Calculated properties

derived from HSE06 and from r2SCAN's bands fitted to HSE06's (with spin-orbit coupling) run on ZnBe2S3 in Cc finished: theoretical SOC-corrected band gap = 4.08 eV
r2SCAN+rVV10 run on Mn3As2 in Ibam finished: theoretical electronic band gap = 0.98 eV
r2SCAN run on AgIn2Te3I in Cm finished: formation energy per atom = -0.44 eV atom⁻¹
r2SCAN+U run on Pb2FeVO6 in Amm2 finished: total magnetic moment per atom = 0.00 Bohr magnetons per atom
r2SCAN+rVV10 run on Na2CuP in Cmcm finished: ρ = 3.05 g/cm³, decomposition energy (negative if stable) = -39 meV/atom, cohesive energy = 2.94 eV atom⁻¹
r2SCAN run on Ba3Al2N4 in Pnna finished: ρ = 5.44 g/cm³, decomposition energy (negative if stable) = -54 meV/atom, cohesive energy = 4.73 eV atom⁻¹ [experiment: density = 5.457 g/cm³ (orthorhombic, single crystal, calculated from lattice parameters)]
r2SCAN+U run on Li3MoF6 in R32 finished: total magnetic moment per atom = 0.00 Bohr magnetons per atom
r2SCAN run on BaAuH in R-3m finished: formation energy per atom = -0.65 eV atom⁻¹
LDA run on LiSbTe in F-43m finished: formation energy per atom = -0.26 eV atom⁻¹
G₀W₀@r2SCAN (with r2SCAN's spin-orbit coupling added) run on barium orthotellurate (Ba3TeO6) in R-3 finished: theoretical direct QP gap (G₀W₀+SOC) = 6.18 eV, theoretical minimum direct gap minus fundamental gap from G0W0 with spin-orbit coupling = 0.31 eV
PBEsol run on RaSr2Ca in P4/mmm finished: ωln = 4.5 meV, λ × mean-squared phonon energy = 7 meV²
r2SCAN run on RhPb2 in I4/mmm finished: ρ = 11.97 g/cm³, decomposition energy (negative if stable) = 83 meV/atom, cohesive energy = 3.73 eV atom⁻¹, DOS(EF) = 0.51 per eV per atom
r2SCAN+rVV10 run on cesium hexabromobismuthate(III) (Cs3BiBr6) in P4_2/m finished: total magnetic moment per atom = 0.00 Bohr magnetons per atom
isotropic Eliashberg theory in PBEsol run on La4PtZn in Pmn21 finished: superconducting transition temperature from isotropic Eliashberg theory = 5.0 K
r2SCAN run on HfGeTe in P4/nmm finished: total magnetic moment per atom = 0.00 Bohr magnetons per atom
r2SCAN+rVV10 run on delafossite copper gallium oxide in R-3m finished: total magnetic moment per atom = 0.00 Bohr magnetons per atom
r2SCAN run on SrVO3F in Pnma finished: total magnetic moment per atom = 0.00 Bohr magnetons per atom
r2SCAN run on BaRh3Ga2 in P6/mmm finished: total magnetic moment per atom = 0.00 Bohr magnetons per atom
phonons alone in r2SCAN, at 300 K run on ScAgH in P4/nmm finished: mean free path of conduction electrons at 300 K with the r2SCAN meta-GGA = 10.3 nm
r2SCAN run on B2 TiRu in Pm-3m finished: integrated solar absorptance A_sol of an optically flat surface = 44 %, −ε′/ε″ (633 nm) = 0.00, reflectance at 633 nm = 59 %, visible light transmittance of a film 10 nm thick = 9 %, difference in reflectivity between polarization directions at a wavelength of 633 nm = 0 points, average interband ε2 from 800 to 2500 nm = 15.4
r2SCAN run on SrZn2P2 in P-3m1 finished: theoretical direct gap Eg^dir = 1.27 eV [experiment: smallest direct gap = 1.89 eV (powder, diffuse reflectance)]
r2SCAN run on NbNiGa in Cmcm finished: max. atomic moment = 0.43 μB, net magnetization = 0.24 T, spin polarization ratio at the Fermi energy (absolute value) = 27 %, magnetic energy difference ΔE = E_other − EFM (lowest-energy other order) = 7 meV per magnetic atom
r2SCAN+rVV10 run on ordered Ag2Br2.5Cl0.5 in Cm finished: total magnetic moment per atom = 0.00 Bohr magnetons per atom
r2SCAN run on K3TlAl4Te8 in Cc finished: theoretical electronic band gap = 2.28 eV